We ran r²SCAN on V2CuAl (I4/mmm) and found that its imaginary dielectric function ε_2 (interband only) at 3 eV is 23 and its imaginary dielectric function ε_2 (interband only) at 5 eV is 7.3.
We ran r²SCAN on YPd2P2 (P4/nmm) and found that its 4d orbital population per Y atom (occupied states) is 2.1, its occupied Y 4d band center relative to the Fermi level is -3.13 eV, its 4d orbital population per Pd atom (occupied states) is 9.1, its occupied Pd 4d band center relative to the Fermi level is -4.29 eV, its 3p orbital population per P atom (occupied states) is 3.7 and its occupied P 3p band center relative to the Fermi level is -4.56 eV.
When PaCa2Na3Te6 (C2/m) is calculated with r2SCAN+rVV10, the avg. Bader charge (Na) is 0.85 e, the avg. Bader charge (Ca) is 1.46 e, the avg. Bader charge (Pa) is 1.96 e and the avg. Bader charge (Te) is -1.24 e.
We ran r²SCAN on ZnAgHf4 (P4/mmm) and found that its mean atoms-in-molecules (AIM) basin volume for Hf is 18.4 Å³, its mean atoms-in-molecules (AIM) basin volume for Ag is 23.4 Å³ and its mean atoms-in-molecules (AIM) basin volume for Zn is 20.2 Å³.
We ran r2SCAN+rVV10 on Hf3ScTe8 (R-3m) and found that its wavelength of the dip in R(λ) is 400 nm and its reflectivity at the bottom of the spectral dip is 21 %.
When Co3VNb2 (P6_3/mmc) is calculated with r²SCAN, the saturation magnetic polarisation J_s is 0.18 T and the spin polarization ratio at the Fermi level is -19 %.
We ran HSE on Al3AgK2F12 (R-3m) and found that its computed electronic band gap is 5.70 eV.
When Li3GdI2Br4 (C2) is calculated with r2SCAN+rVV10, the ΔH_f is -1.73 eV per atom.
We ran HSE on USr2Na2S6 (C2/m) and found that its computed direct band gap is 2.34 eV, its computed band gap including spin-orbit coupling is 2.14 eV and its computed min. direct gap (incl. SOC) is 2.16 eV.
When Pt4Pd3Mo (I4/mmm) is calculated with r²SCAN, the Mo atomic magnetic moment μ(Mo) is 0.39 Bohr magnetons.
When Al5Co6Hf (Cmmm) is calculated with r²SCAN, the 5d orbital population per Hf atom (occupied states) is 3.3, the occupied Hf 5d band center relative to the Fermi level is -3.17 eV, the 3d orbital population per Co atom (occupied states) is 8.0, the occupied Co 3d band center relative to the Fermi level is -2.03 eV, the 3p orbital population per Al atom (occupied states) is 2.4 and the occupied Al 3p band center relative to the Fermi level is -4.10 eV.
When IrLu3O7 (P2_1/m) is calculated with r²SCAN, the electron effective mass along the a axis is 2.7 m_e, the m_e* along b is 2.8 m_e and the effective electron mass along c* is 45 m_e.
We ran r²SCAN on RaCuCmO2(BO3) (P4bm) and found that its energy separation to the next valence band of the same spin is 0.33 eV.
When MnCuSr3O6 (C2/c) is calculated with r2SCAN+U, the volume per atom is 13.2 Å³ per atom.
When Y5Sn4 (Pnma) is calculated with r²SCAN, the yttrium 4d density of states at the Fermi energy per eV per yttrium atom is 0.55, the tin 5s density of states at the Fermi energy per eV per tin atom is 0.019 and the tin 5p density of states at the Fermi energy per eV per tin atom is 0.30.
We ran r²SCAN on MgAg2P2S6 (C2/c) and found that its volume per atom is 21.6 Å³ per atom.
We ran r²SCAN on NiCo2Hf2 (Immm) and found that its ΔH_f is -0.25 eV per atom.
When AuNpP2O8 (P-1) is calculated with r²SCAN, the CBM effective mass is 11.00 m_e.
In the lab, Co2B (I4/mcm) shows a volume of 8.85 Å³/atom (diffraction). We ran r²SCAN on Co2B (Fddd) and found that its volume per atom is 8.6 Å³ per atom.
When In2Hf4CN (P-3m1) is calculated with r²SCAN (remark: metallic, and in good metals electrons carry most of the heat), the B/G ratio is 1.60, the speed of sound (longitudinal) is 4.77 km/s, the shear wave velocity is 2.79 km/s, the mean sound velocity v_m is 3.09 km/s, the Debye temperature T_D is 357 K and the lower limit of lattice thermal conductivity is 0.87 W/m-K.
When VTaCu6Se8 (P-4m2) is calculated with HSE, the computed electronic band gap is 1.84 eV.
We ran r²SCAN on SnBeN2 (I-42d) and found that its principal EFG component V_zz at the N site is -4.21 ×10²¹ V/m², its η of the EFG at N is 0.21, its absolute value of eQV_zz/h at the nitrogen nucleus is 2.08 MHz and its frequency of the uppermost N NQR line is 1.67 MHz.
We ran r²SCAN on CoTe (R3m) and found that its smallest cobalt–cobalt separation d_min is 2.47 Å and its minimum cobalt–tellurium bond distance d_min is 2.54 Å.
We ran r2SCAN+rVV10 on Bi2Tl3Cl9 (P321) and found that its minimum bismuth–chlorine bond distance d_min is 2.59 Å and its minimum thallium–chlorine bond distance d_min is 3.13 Å.
When CdAt2 (R-3m) is calculated with r2SCAN+rVV10, the avg. Bader charge (Cd) is 0.78 e and the avg. Bader charge (At) is -0.39 e.
We ran r²SCAN on PtV3Ta2 (P6_3/mmc) and found that its lightness in the CIE L*a*b* color space is 82, its color coordinate a* is -1, its CIELAB yellow-blue coordinate b* is 1 and its CIELAB chroma C* is 1.
When V3ZnO7 (Pnma) is calculated with r2SCAN+U, the computed electronic band gap is 1.79 eV.
When La3Si6N11 (P4bm) is calculated with r²SCAN, the 5d orbital population per La atom (occupied states) is 1.3, the lanthanum 5d band centre (filled states only, valence band top at zero) is -2.59 eV, the 4f orbital population per La atom (occupied states) is 0.2, the lanthanum 4f band centre (filled states only, valence band top at zero) is -1.83 eV, the 3p orbital population per Si atom (occupied states) is 1.1 and the silicon 3p band centre (filled states only, valence band top at zero) is -4.85 eV.
We ran r²SCAN on Be2LiPH2 (P2_1/m) and found that its avg. Bader charge (Li) is 0.89 e, its avg. Bader charge (Be) is 1.63 e, its avg. Bader charge (P) is -2.39 e and its avg. Bader charge (H) is -0.89 e.
We ran r²SCAN on AlRu2Sc (Imm2) and found that its minimum scandium–ruthenium bond distance d_min is 2.62 Å and its minimum ruthenium–aluminum bond distance d_min is 2.63 Å.
When ScBaF6 (R-3m) is calculated with r²SCAN, the magnetic Curie temperature is 91 K, the mean-field transition temperature T_MF is 175 K, the Θ_CW is 175 K and the total magnon bandwidth W_mag is 1040 meV.
We ran r²SCAN on Cr12Ga2Zn3Se24 (I-4m2) and found that its avg. Bader charge (Zn) is 0.84 e, its avg. Bader charge (Ga) is 1.10 e, its avg. Bader charge (Cr) is 1.27 e and its avg. Bader charge (Se) is -0.83 e.